With G0W0@r2SCAN, we obtain for BaAg2TiS4 (I-42m, no. 121) a min. E_g^dir (G0W0, r2SCAN start) of 1.46 eV and a difference between the direct and fundamental band gaps (G0W0 from r2SCAN) of 0.00 eV.
With G0W0@r2SCAN, we obtain for WMoSe2S2 (P-6m2, no. 187) (start: r²SCAN) a min. E_g^dir (G0W0, r2SCAN start) of 1.26 eV and a difference between the direct and fundamental band gaps (G0W0 from r2SCAN) of 0.24 eV. In experiments on WMoSe2S2 (alloy, P63/mmc), the optical gap is 1.74 eV (nanostructure, UV-Vis absorbance).
Calculations on indium(I) tetrafluoroborate (Pnma, no. 62) (start: r²SCAN) with G0W0@r2SCAN yield a min. E_g^dir (G0W0, r2SCAN start) of 7.81 eV and a difference between the direct and fundamental band gaps (G0W0 from r2SCAN) of 0.02 eV.
Calculations on Rb2HgTe2 (C2/m, no. 12) with G0W0@r2SCAN yield a min. E_g^dir (G0W0, r2SCAN start) of 3.43 eV and a difference between the direct and fundamental band gaps (G0W0 from r2SCAN) of 0.14 eV.
With G0W0@r2SCAN, we obtain for Na4Ti4SnO12 (P3, no. 143) (start: r²SCAN) a min. E_g^dir (G0W0, r2SCAN start) of 4.82 eV and a difference between the direct and fundamental band gaps (G0W0 from r2SCAN) of 0.02 eV.
With G0W0@r2SCAN, we obtain for CaRh2O4 (Pnma, no. 62) a min. E_g^dir (G0W0, r2SCAN start) of 2.27 eV and a difference between the direct and fundamental band gaps (G0W0 from r2SCAN) of 0.02 eV.
Calculations on InAlSe3 (R3m, no. 160) with G0W0@r2SCAN yield a min. E_g^dir (G0W0, r2SCAN start) of 2.22 eV and a difference between the direct and fundamental band gaps (G0W0 from r2SCAN) of 0.02 eV.
With G0W0@r2SCAN, we obtain for Ra2LaTaO6 (C2/m, no. 12) a min. E_g^dir (G0W0, r2SCAN start) of 5.38 eV and a difference between the direct and fundamental band gaps (G0W0 from r2SCAN) of 0.05 eV.
With G0W0@r2SCAN, we obtain for Ho2Zr2O7 (Fd-3m, no. 227) (remark: 4f levels left out) a min. E_g^dir (G0W0, r2SCAN start) of 4.78 eV and a difference between the direct and fundamental band gaps (G0W0 from r2SCAN) of 0.05 eV.
Calculations on Ca5MgP4 (P21/m, no. 11) (start: r²SCAN) with G0W0@r2SCAN yield a min. E_g^dir (G0W0, r2SCAN start) of 2.36 eV and a difference between the direct and fundamental band gaps (G0W0 from r2SCAN) of 0.00 eV.
With G0W0@r2SCAN, we obtain for beta-NaFeO2-type magnesium silicon nitride a min. E_g^dir (G0W0, r2SCAN start) of 6.73 eV and a difference between the direct and fundamental band gaps (G0W0 from r2SCAN) of 0.45 eV. As measured, MgSiN2 (Pna21) has a smallest direct gap of 6.35 eV (film, optical transmittance).
Calculations on Li3BO3 (P63/m) (start: r²SCAN) with G0W0@r2SCAN yield a min. E_g^dir (G0W0, r2SCAN start) of 7.64 eV and a difference between the direct and fundamental band gaps (G0W0 from r2SCAN) of 0.04 eV.
Calculations on LaZnPO (P4/nmm, no. 129) with G0W0@r2SCAN yield a min. E_g^dir (G0W0, r2SCAN start) of 1.67 eV and a difference between the direct and fundamental band gaps (G0W0 from r2SCAN) of 0.00 eV. Experimentally, it has a band gap of 1.5 eV (approximate).
With G0W0@r2SCAN, we obtain for BaGa2SnSe6 (P1, no. 1) a min. E_g^dir (G0W0, r2SCAN start) of 2.92 eV and a difference between the direct and fundamental band gaps (G0W0 from r2SCAN) of 0.00 eV. Experimentally, BaGa2SnSe6 (trigonal, R3) has a band gap of 1.95 eV.
Calculations on PtGeO4 (P2/m, no. 10) with G0W0@r2SCAN yield a min. E_g^dir (G0W0, r2SCAN start) of 0.71 eV and a difference between the direct and fundamental band gaps (G0W0 from r2SCAN) of 0.00 eV.
Calculations on rhombohedral caesium germanium chloride (R3m, no. 160) (start: r²SCAN) with G0W0@r2SCAN yield a min. E_g^dir (G0W0, r2SCAN start) of 3.37 eV and a difference between the direct and fundamental band gaps (G0W0 from r2SCAN) of 0.00 eV.
With G0W0@r2SCAN, we obtain for LiIO2F2 (Cmcm, no. 63) (start: r²SCAN) a min. E_g^dir (G0W0, r2SCAN start) of 7.30 eV and a difference between the direct and fundamental band gaps (G0W0 from r2SCAN) of 0.30 eV.
With G0W0@r2SCAN, we obtain for tetragonal double perovskite barium holmium tantalate (remark: 4f levels left out) a min. E_g^dir (G0W0, r2SCAN start) of 5.64 eV and a difference between the direct and fundamental band gaps (G0W0 from r2SCAN) of 0.04 eV.
Calculations on NaCaYSe3 (Imm2) (start: r²SCAN) with G0W0@r2SCAN yield a min. E_g^dir (G0W0, r2SCAN start) of 3.64 eV and a difference between the direct and fundamental band gaps (G0W0 from r2SCAN) of 0.34 eV.
With G0W0@r2SCAN, we obtain for Hg2SnCl6 (C2/m, no. 12) (start: r²SCAN) a min. E_g^dir (G0W0, r2SCAN start) of 3.57 eV and a difference between the direct and fundamental band gaps (G0W0 from r2SCAN) of 0.28 eV.
Calculations on Cs2PoSeS (Imm2) (start: r²SCAN) with G0W0@r2SCAN yield a min. E_g^dir (G0W0, r2SCAN start) of 1.74 eV and a difference between the direct and fundamental band gaps (G0W0 from r2SCAN) of 0.08 eV.
With G0W0@r2SCAN, we obtain for NaB5C (I4/mmm, no. 139) a min. E_g^dir (G0W0, r2SCAN start) of 2.52 eV and a difference between the direct and fundamental band gaps (G0W0 from r2SCAN) of 0.24 eV.
Calculations on RbCd2As2H (I4mm) (start: r²SCAN) with G0W0@r2SCAN yield a min. E_g^dir (G0W0, r2SCAN start) of 1.32 eV and a difference between the direct and fundamental band gaps (G0W0 from r2SCAN) of 0.12 eV.
With G0W0@r2SCAN, we obtain for Ag2GaBSe4 (I-4, no. 82) a min. E_g^dir (G0W0, r2SCAN start) of 2.06 eV and a difference between the direct and fundamental band gaps (G0W0 from r2SCAN) of 0.00 eV.
Calculations on gamma-gallium(II) selenide (start: r²SCAN) with G0W0@r2SCAN yield a min. E_g^dir (G0W0, r2SCAN start) of 2.05 eV and a difference between the direct and fundamental band gaps (G0W0 from r2SCAN) of 0.00 eV. Measurements on it find a band gap of 2.1 eV (Photoluminescence).
Calculations on NaZr2S3Cl3 (P31m, no. 157) with G0W0@r2SCAN yield a min. E_g^dir (G0W0, r2SCAN start) of 4.37 eV and a difference between the direct and fundamental band gaps (G0W0 from r2SCAN) of 0.06 eV.
With G0W0@r2SCAN, we obtain for CaMgP2Se6 (R3, no. 146) a min. E_g^dir (G0W0, r2SCAN start) of 3.74 eV and a difference between the direct and fundamental band gaps (G0W0 from r2SCAN) of 0.00 eV.
With G0W0@r2SCAN, we obtain for scheelite-type lithium scandium tetrafluoride (start: r²SCAN) a min. E_g^dir (G0W0, r2SCAN start) of 11.28 eV and a difference between the direct and fundamental band gaps (G0W0 from r2SCAN) of 0.04 eV.
With G0W0@r2SCAN, we obtain for gamma-indium(II) selenide (R3m, no. 160) (start: r²SCAN) a min. E_g^dir (G0W0, r2SCAN start) of 1.44 eV and a difference between the direct and fundamental band gaps (G0W0 from r2SCAN) of 0.00 eV. Measurements on InSe (R3m) find a smallest direct gap of 1.35 eV (rhombohedral).
Calculations on NaMgAs (P4/nmm) (start: r²SCAN) with G0W0@r2SCAN yield a min. E_g^dir (G0W0, r2SCAN start) of 2.36 eV and a difference between the direct and fundamental band gaps (G0W0 from r2SCAN) of 0.00 eV.
With G0W0@r2SCAN, we obtain for cadmium silicon diphosphide (Pna21, no. 33) (start: r²SCAN) a min. E_g^dir (G0W0, r2SCAN start) of 2.56 eV and a difference between the direct and fundamental band gaps (G0W0 from r2SCAN) of 0.09 eV. When CdSiP2 (chalcopyrite, I-42d) is measured, the smallest direct gap is 2.71 eV (90 K, thermoreflectance).
With G0W0@r2SCAN, we obtain for Sr3As2O3Te3 (R3m, no. 160) (start: r²SCAN) a min. E_g^dir (G0W0, r2SCAN start) of 2.36 eV and a difference between the direct and fundamental band gaps (G0W0 from r2SCAN) of 0.71 eV.